Calculated properties

TiPd4Ni3Ge4 (P-42m), (001) surface, 19.2 Å film; r2SCAN; magnetic moment per atom: 0.07 μB per atom
antiperovskite Sr$_{3}$NSb (Pm$\bar{3}$m); PET-MAD-S 1.6 (machine-learned potential); longitudinal wave velocity of the polycrystalline aggregate: 4.617 km s⁻¹; shear sound speed (polycrystalline): 2.828 km s⁻¹; Debye temperature Θ$_{D}$ from the average sound velocity: 307.0 K
Rh2NiIn3 (P-3m1), (10-10) surface, 3.9 Å film; HSE06; theoretical electronic band gap: 0.00 eV
PtFeTi$_{2}$Sb$_{2}$ (110) (I$\bar{4}$2d), 4.3 Å film; HSE06; surface energy σ: 1.57 J/m2
CuSnSb (P3m1), (11-20) surface, 6.1 Å film; HSE06; theoretical electronic band gap: 0.00 eV
BaAgF5 (P-1), neutral F vacancy (site 2 of 5), 28-atom cell; HSEsol; theoretical largest energy gap near the Fermi level: 3.638 eV; theoretical E$_{gap}$ (HOMO-LUMO): 2.299 eV; total magnetic moment per cell: 1 Bohr magnetons; maximum site-projected spin moment: 0.567 Bohr magnetons
RbNa2Au3Sb2 (R-3m); SOGGA11; elastic constant C$_{33}$: 39.72 GPa; elastic constant C$_{44}$: 18.06 GPa; maximum zone-centre phonon frequency ω$_{max}$ of the modelled cell: 194.9 cm^-1; Hill-averaged Poisson ratio: 0.238; longitudinal wave velocity of the polycrystalline aggregate: 2.468 km s⁻¹; shear sound speed (polycrystalline): 1.446 km s⁻¹
V3Te2 (I4/mmm), sheet, 1 layer; PBEsol+DMFT; maximum dynamically screened moment of a d shell in the paramagnetic state: 0.222 Bohr magnetons; max. instantaneous d moment: 1.938 Bohr magnetons; mass enhancement m*/m: 1.302
GaNi$_{5}$Se$_{8}$ (I$\bar{4}$m2), P$_\text{Se}$ defect (next to 1 Ga and 3 Ni), 1 in 16; SCAN+rVV10; density of states within about 0.4 eV of the Fermi energy: 0.579 states/eV per atom
bcc Na (111), 4.8 Å film; r2SCAN (remark: doubtful: the k-mesh, or the interpolation on it, may be too coarse); work function: 2.71 eV [experiment: Na (Im-3m): work function = 2.75 eV]
Al$_{3}$PtCo$_{2}$Zr$_{3}$ (10$\bar{1}$0) (P$\bar{6}$2m), 6.0 Å film; PBEsol; work function: 3.62 eV
WHfSi, slab cut parallel to the (100) plane, about 10 Å thick, with Ta for the outermost Hf; MGGAC; work function: 3.60 eV
Al$_{2}$GaYN$_{4}$ (Pm), v$_\text{N}$[0] defect (next to 3 Al), 32-atom cell; HSE06; maximum change in position of a host atom: 0.192 Å
ε-InSe (P$\bar{6}$m2), 2D slab, 3 layers; GLLB-SC; theoretical E$_{g}$^dir: 1.663 eV [experiment: InSe (P-6m2): optical gap = 1.9 eV (film, 2 layers, 300 K, photoluminescence)]
Sn$_{3}$Si$_{4}$C$_{3}$ (P1), O$_\text{i}$[0] defect, 30-atom cell, from the pure elements; HSE06 (remark: doubtful: it includes the strain energy of another functional's geometry); E$_{f}$: -2.74 eV
AlGa$_{4}$In (100) (C2/m), 10.2 Å film; HSE06; work function: 4.13 eV
GaY (Cmcm); SCAN+rVV10; density of states within about 0.4 eV of the Fermi energy: 0.742 states/eV per atom
Cu$_{2}$O (Pn$\bar{3}$m), Re$_\text{Cu}$ defect, 1 in 16; PBEsol; theoretical largest energy gap near the Fermi level: 0.328 eV; theoretical E$_{gap}$ (HOMO-LUMO): 0.328 eV [experiment: undoped Cu2O (cuprite, Pn-3m): band gap = 2.17 eV]
GaInRh$_{3}$S$_{2}$ (R$\bar{3}$m); rev-vdW-DF2 (remark: doubtful: the cell and its end members may not have kept one structure); energy of mixing ΔE$_{mix}$ (reference states: Rh$_{3}$In$_{2}$S$_{2}$ and Rh$_{3}$Ga$_{2}$S$_{2}$, both in space group R$\bar{3}$m): 4.145 meV per atom
HfTi4C5 (R-3m), neutral C vacancy (site 1 of 3), 40-atom cell; r2SCAN; density of states within about 0.4 eV of the Fermi energy: 0.175 states/eV per atom
RuNi3Si2 (Pmc21); optB88-vdW; density of states within about 0.4 eV of the Fermi energy: 0.594 states/eV per atom
ScGeTaO6 (P42nm), Hf substituting for Sc, 1 in 4; r2SCAN+D3(BJ); ΔE$_{sub}$: 0.98 eV
BeP$_{2}$ (C2/c), Mg$_\text{P}$ defect (site 2 of 5), 1 in 32; LDA (remark: doubtful); total magnetic moment per cell: 0.332 Bohr magnetons; maximum site-projected spin moment: 0.018 Bohr magnetons
CeSr$_{2}$O$_{4}$ (100) (Pbam), 15.2 Å film; PBEsol; E$_{vac}$ − E$_{CBM}$: 2.95 eV
In$_{2}$AgNaTe$_{4}$ (100) (I$\bar{4}$2m), 12.8 Å film; PBEsol+D3(BJ) (remark: doubtful: it includes the strain energy of another functional's geometry); surface energy σ: 0.79 J/m2
PtPS (P213), (001) surface, 11.6 Å film; HSE06; theoretical electronic band gap: 0.41 eV
In2Se, (001) film, about 9 Å thick, with Li for the outermost In; PBEsol; average nearest-neighbor distance ⟨d$_{NN}$⟩: 2.537 Å; thickness excluding van der Waals radii: 7.595 Å; minimum distance d$_{min}$ from a substitution site to any atom in the rest of the slab: 2.386 Å
Fe$_{3}$N$_{2}$ (001) (Pnma), 5.5 Å film; SevenNet-l3i5 (machine-learned potential); surface energy σ: 1.33 J/m2
GaRh$_{5}$Sc$_{2}$B$_{2}$ (P4/mbm); GAM; density of states within about 0.4 eV of the Fermi energy: 0.321 states/eV per atom
Sc3Ge2 (R-3), Ta substituting for Sc (13-fold site), 1 in 18; PET-OMat-S (machine-learned potential); ΔE$_{sub}$: 1.25 eV
Ge$_{2}$N$_{2}$O (Cm), Se$_\text{Ge}$ defect, 1 in 12; HSE06; theoretical largest energy gap near the Fermi level: 3.398 eV; theoretical E$_{gap}$ (HOMO-LUMO): 3.398 eV
Ti6WO12 (R-3); MACE-MPA-0 (machine-learned potential); Hill shear modulus: 51.98 GPa; Young's modulus (Voigt–Reuss–Hill average): 142.3 GPa; elastic constant C$_{11}$: 249.2 GPa; elastic constant C$_{12}$: 159.4 GPa; elastic constant C$_{13}$: 141.6 GPa; elastic constant C$_{33}$: 247.1 GPa